formula; space group; functional; volume [Å³ per atom]; lab value
Au3Zn; P4/mmm; LDA; 15.9; Au3Zn (Cmce): volume = 16.26 Å³/atom (diffraction)
YLuRu₄Ge₂Si₂; Amm2; r²SCAN+SOC; 16.8; -